UCdO4 (space group Cmmm), (010) surface, 14.1 Å film by r2SCAN meta-GGA -> calculated direct gap E_g,dir 2.151 eV
BaGaAlTe4(100) slab (space group P4/nbm, no. 125), 16.8 Å slab by DFT (PBEsol) -> EA 4.18 eV
Sr2Ta2O7 (space group C2/m), (110) surface, 5.6 Å film by GW (G0W0 from r2SCAN) -> calculated bandgap energy 6.58 eV [lab value: bulk Sr2Ta2O7 (Cmcm): band gap = 4.6 eV]
Mn4Co8Si3Ge (space group Pm-3m) by DFT (PBEsol) -> theoretical density 8.092 g/cm3, avg. NN distance r_NN 2.404 Å, unit cell dimension a 5.583 Å, mean interatomic distance between silicon and its 8 nearest neighbouring atoms 2.409 Å, mean interatomic distance between germanium and its 8 nearest neighbouring atoms 2.445 Å
delafossite ScCuO2 (space group R-3m, no. 166) by HSE06 hybrid DFT -> calculated largest eigenvalue gap in the neighborhood of the Fermi level 3.640 eV, calculated HOMO-LUMO energy gap ΔE_HL 3.640 eV [lab value: optical gap = 3.88 eV (3-layer polytype, powder, UV-vis absorption spectra)]
WCo (space group P6_3/mmc, no. 194), iridium atom occupying a cobalt lattice site (Ir_Co), 1/18 substitution by DFT-LDA -> DOS near E_F (about ±0.4 eV) 0.930 states/eV per atom
Ti2TaMo3 (space group P3m1), (11-20) surface, 6.8 Å film by r2SCAN meta-GGA -> electron work function 4.70 eV
Mn3Fe4 (space group I4/mmm, no. 139) by DFT (PBEsol) -> lowest zone-center optical phonon frequency (negative if imaginary) 140.5 cm^-1
RbAgO2 (space group Cmcm) by OFR2 (remark: doubtful: it includes the strain energy of another functional's geometry) -> heat of formation -0.76 eV atom⁻¹
ZrNb3N4 (space group P-6m2, no. 187) by r2SCAN+D3(BJ)-ATM+SOC -> DOS near E_F (about ±0.2 eV) 0.218 states/eV per atom
Ir8Al(001) slab (space group I4/mmm, no. 139), 7.7 Å slab by TM -> DOS near E_F (about ±0.2 eV) 1.236 states/eV per atom
ZrTiCu(100) slab (space group P4/nmm, no. 129), 6.1 Å slab by HISS (remark: doubtful: it includes the strain energy of another functional's geometry) -> γ_surf 2.17 J m-2